{"compound": "Sb2S3", "space_group": "P-1, triclinic", "method": "r2SCAN+D3(BJ)", "a-axis length [angstrom]": 6.210, "unit-cell edge length b [angstrom]": 8.821, "cell parameter along the c axis [angstrom]": 10.71}
{"compound": "Nb2AgF12", "system": "Br substituting for F (site 3 of 6) in a sheet, 1 in 24", "method": "DFT (r2SCAN)", "a-axis length [angstrom]": 5.136, "unit-cell edge length b [angstrom]": 6.029, "height difference Δz between the highest and lowest atoms [angstrom]": 8.230, "ΔA_atom/A_atom [%]": 5.534}
{"compound": "intermetallic La2Au3ZnGa4", "space_group": "P-4m2, tetragonal", "system": "In incorporated on the Ga sublattice (site 1 of 3), substitution level 1/16", "method": "DFT (r2SCAN)", "a-axis length [angstrom]": 4.398, "cell parameter along the c axis [angstrom]": 10.72, "average of the 4 shortest interatomic distances from the doping site [angstrom]": 2.721, "lattice volume change on a per-atom basis [%]": 0.946}
{"compound": "yttrium copper telluride Y2Cu2Te", "space_group": "P-6m2, hexagonal", "system": "Mn incorporated on the Cu sublattice (site 2 of 2), Mn doping level: 5.56%", "method": "DFT (r2SCAN)", "a-axis length [angstrom]": 4.125, "cell parameter along the c axis [angstrom]": 7.904, "average of the 3 shortest interatomic distances from the doping site [angstrom]": 2.406, "lattice volume change on a per-atom basis [%]": 0.563}
{"compound": "TaSn2SSe5", "space_group": "P3m1, trigonal", "method": "r2SCAN+D3(BJ)", "a-axis length [angstrom]": 3.690, "cell parameter along the c axis [angstrom]": 18.52}
{"compound": "tantalum vanadium gallium carbide TaV3Ga2C2", "space_group": "P3m1, trigonal", "method": "DFT (r2SCAN)", "a-axis length [angstrom]": 2.978, "cell parameter along the c axis [angstrom]": 12.96}
{"compound": "intermetallic LaZnSn", "space_group": "P6_3/mmc, hexagonal", "system": "Hf incorporated on the La sublattice (site 1 of 2), substitution level 1/12", "method": "DFT (r2SCAN)", "a-axis length [angstrom]": 4.560, "cell parameter along the c axis [angstrom]": 17.11, "average of the 12 shortest interatomic distances from the doping site [angstrom]": 3.414, "lattice volume change on a per-atom basis [%]": -2.341}
{"compound": "IrCoNi4Al6", "space_group": "Fmm2", "system": "Zn substituting for Al (next to 6 Al, 2 Co, 2 Ir and 4 Ni), 1 in 12", "method": "DFT (r2SCAN)", "a-axis length [angstrom]": 5.686, "unit-cell edge length b [angstrom]": 5.685, "cell parameter along the c axis [angstrom]": 17.83, "average of the 14 shortest interatomic distances from the doping site [angstrom]": 2.683, "lattice volume change on a per-atom basis [%]": -0.033}
{"compound": "2H-NbS2", "system": "Ca incorporated on the Nb sublattice, substitution level 1/8", "method": "r2SCAN+D3(BJ)", "a-axis length [angstrom]": 3.399, "cell parameter along the c axis [angstrom]": 11.80, "average of the 6 shortest interatomic distances from the doping site [angstrom]": 2.651, "lattice volume change on a per-atom basis [%]": 2.864}
{"compound": "cadmium oxide CdO", "space_group": "Fm-3m, cubic", "system": "N incorporated on the O sublattice, substitution level 1/16", "method": "DFT (r2SCAN)", "a-axis length [angstrom]": 4.726, "average of the 6 shortest interatomic distances from the doping site [angstrom]": 2.345, "lattice volume change on a per-atom basis [%]": 0.070}
{"compound": "perovskite LaTiO3", "space_group": "Pnma, orthorhombic", "system": "P incorporated on the O sublattice (4-fold site), substitution level 1/24", "method": "DFT (r2SCAN)", "a-axis length [angstrom]": 5.568, "unit-cell edge length b [angstrom]": 8.178, "cell parameter along the c axis [angstrom]": 5.558, "average of the 2 shortest interatomic distances from the doping site [angstrom]": 2.264, "lattice volume change on a per-atom basis [%]": 3.017}
{"compound": "Ca6AuSb2", "system": "(10-10) film, about 14 Å thick (on the ordered crystal's own axes)", "method": "DFT (PBEsol)", "a-axis length [angstrom]": 4.538, "unit-cell edge length b [angstrom]": 8.216, "mean NN distance [angstrom]": 3.105, "height difference Δz between the highest and lowest atoms [angstrom]": 12.37}
{"compound": "Cs2CuAuCl6", "space_group": "I4/mmm", "method": "hybrid DFT (HSE06)", "a-axis length [angstrom]": 7.440, "cell parameter along the c axis [angstrom]": 11.06, "crystal density [g/cm3]": 4.010, "mean NN distance [angstrom]": 2.552, "average distance d_avg from Cs to the 12 nearest atoms [angstrom]": 3.810}
{"compound": "Sr2MgTeO6", "space_group": "C2/m, monoclinic", "system": "S incorporated on the O sublattice (5-fold site), substitution level 1/24", "method": "hybrid DFT (HSE06)", "a-axis length [angstrom]": 9.915, "unit-cell edge length b [angstrom]": 5.599, "cell parameter along the c axis [angstrom]": 5.635, "average of the 2 shortest interatomic distances from the doping site [angstrom]": 2.333, "lattice volume change on a per-atom basis [%]": 3.922}
{"compound": "magnesium cadmium zinc telluride Mg3Cd2ZnTe6", "space_group": "P-4m2, tetragonal", "method": "DFT (r2SCAN)", "a-axis length [angstrom]": 4.551, "cell parameter along the c axis [angstrom]": 19.34}
{"compound": "lithium barium magnesium silicide Li2BaMg2Si2", "space_group": "R-3m, rhombohedral", "method": "DFT (PBEsol)", "a-axis length [angstrom]": 4.532, "cell parameter along the c axis [angstrom]": 25.87, "crystal density [g/cm3]": 2.772, "mean NN distance [angstrom]": 2.791, "smallest interatomic separation [angstrom]": 2.621, "experiment": "a = 4.578, c = 26.052 Å (293 K, diffraction)"}
{"compound": "WTi2SiC4", "space_group": "P3m1, trigonal", "system": "Mo incorporated on the W sublattice, substitution level 1/4", "method": "DFT (r2SCAN)", "a-axis length [angstrom]": 3.245, "cell parameter along the c axis [angstrom]": 10.82, "average of the 4 shortest interatomic distances from the doping site [angstrom]": 2.047, "lattice volume change on a per-atom basis [%]": -0.003}
{"compound": "α-Cs2CdI4", "method": "DFT (r2SCAN)", "a-axis length [angstrom]": 8.052, "unit-cell edge length b [angstrom]": 8.472, "cell parameter along the c axis [angstrom]": 11.07, "experiment": "a = 7.827, b = 8.397, c = 11.05 Å (diffraction, on the paper's own axes)"}
{"compound": "ordered In0.75Ga0.25P", "space_group": "P-4m2, tetragonal", "system": "Pb incorporated on the Ga sublattice, substitution level 1/4", "method": "DFT (r2SCAN)", "a-axis length [angstrom]": 4.141, "cell parameter along the c axis [angstrom]": 11.67, "average of the 4 shortest interatomic distances from the doping site [angstrom]": 2.700, "lattice volume change on a per-atom basis [%]": 2.863}
{"compound": "Y2Ni2Ga", "space_group": "Immm", "system": "Pt substituting for Ni, 1 in 12", "method": "DFT (r2SCAN)", "a-axis length [angstrom]": 4.198, "unit-cell edge length b [angstrom]": 5.345, "cell parameter along the c axis [angstrom]": 8.275, "average of the 10 shortest interatomic distances from the doping site [angstrom]": 2.845, "lattice volume change on a per-atom basis [%]": 1.136}
{"compound": "ordered SnSe0.25Te0.75", "space_group": "P2/c, monoclinic", "method": "DFT (r2SCAN)", "a-axis length [angstrom]": 7.686, "unit-cell edge length b [angstrom]": 8.878, "cell parameter along the c axis [angstrom]": 7.697}
{"compound": "Ga4NP2Sb", "space_group": "Pmm2, orthorhombic", "system": "Te incorporated on the Sb sublattice, substitution level 1/4", "method": "DFT (r2SCAN)", "a-axis length [angstrom]": 3.806, "unit-cell edge length b [angstrom]": 3.836, "cell parameter along the c axis [angstrom]": 10.76, "average of the 4 shortest interatomic distances from the doping site [angstrom]": 2.648, "lattice volume change on a per-atom basis [%]": 0.603}
{"compound": "ordered PbS0.4Se0.2Te0.4", "space_group": "Imm2, orthorhombic", "system": "Br incorporated on the S sublattice (site 1 of 2), Br doping level: 10%", "method": "DFT (r2SCAN)", "a-axis length [angstrom]": 4.420, "unit-cell edge length b [angstrom]": 6.331, "cell parameter along the c axis [angstrom]": 22.12, "average of the 6 shortest interatomic distances from the doping site [angstrom]": 3.286, "lattice volume change on a per-atom basis [%]": 1.539}
{"compound": "intermetallic Rh2Pt3", "space_group": "I4/mmm, tetragonal", "method": "DFT (r2SCAN)", "a-axis length [angstrom]": 2.748, "cell parameter along the c axis [angstrom]": 19.41}
{"compound": "Ge2Te", "space_group": "P2_1/m, monoclinic", "method": "rVV10", "a-axis length [angstrom]": 4.230, "unit-cell edge length b [angstrom]": 4.098, "cell parameter along the c axis [angstrom]": 10.33, "crystal density [g/cm3]": 5.170, "mean NN distance [angstrom]": 2.581, "average distance d_avg from Ge to the 4 nearest atoms [angstrom]": 2.573}
{"compound": "cadmium mercury telluride Cd6HgTe7", "space_group": "P1, triclinic", "system": "Sb incorporated on the Te sublattice (site 1 of 7), substitution level 1/14", "method": "DFT (r2SCAN)", "a-axis length [angstrom]": 4.588, "unit-cell edge length b [angstrom]": 8.038, "cell parameter along the c axis [angstrom]": 14.02, "average of the 4 shortest interatomic distances from the doping site [angstrom]": 2.776, "lattice volume change on a per-atom basis [%]": -0.299}
{"compound": "intermetallic Ti4VPd3", "space_group": "P4/mmm, tetragonal", "method": "DFT (r2SCAN)", "a-axis length [angstrom]": 2.897, "cell parameter along the c axis [angstrom]": 14.62, "crystal density [g/cm3]": 7.603, "mean NN distance [angstrom]": 2.730, "smallest interatomic separation [angstrom]": 2.675}
{"compound": "NaMnSi2O6", "space_group": "C2/c", "method": "hybrid DFT (HSE06)", "a-axis length [angstrom]": 9.519, "unit-cell edge length b [angstrom]": 8.613, "cell parameter along the c axis [angstrom]": 5.382, "experiment": "a = 9.513, b = 8.621, c = 5.354 Å (295 K, on the paper's own axes)"}
{"compound": "Ba2GeP2", "space_group": "P2_1/c, monoclinic", "system": "Ag incorporated on the Ge sublattice, substitution level 1/8", "method": "DFT (r2SCAN)", "a-axis length [angstrom]": 8.645, "unit-cell edge length b [angstrom]": 9.583, "cell parameter along the c axis [angstrom]": 7.566, "average of the 3 shortest interatomic distances from the doping site [angstrom]": 2.535, "lattice volume change on a per-atom basis [%]": 0.434}
{"compound": "tantalum selenide TaSe2", "system": "Sb incorporated on the Ta sublattice in a sheet, substitution level 1/12", "method": "DFT (r2SCAN)", "a-axis length [angstrom]": 3.502, "height difference Δz between the highest and lowest atoms [angstrom]": 3.445, "average of the 6 shortest interatomic distances from the doping site [angstrom]": 2.799, "ΔA_atom/A_atom [%]": 1.952}
{"compound": "intermetallic Ba2Zn", "space_group": "I4/mmm, tetragonal", "system": "Ag incorporated on the Zn sublattice, substitution level 1/9", "method": "DFT (r2SCAN)", "a-axis length [angstrom]": 4.145, "cell parameter along the c axis [angstrom]": 15.26, "average of the 8 shortest interatomic distances from the doping site [angstrom]": 3.508, "lattice volume change on a per-atom basis [%]": 0.060}
{"compound": "Ag2ZnCl4", "space_group": "I-4", "method": "DFT (r2SCAN)", "a-axis length [angstrom]": 5.711, "cell parameter along the c axis [angstrom]": 10.98}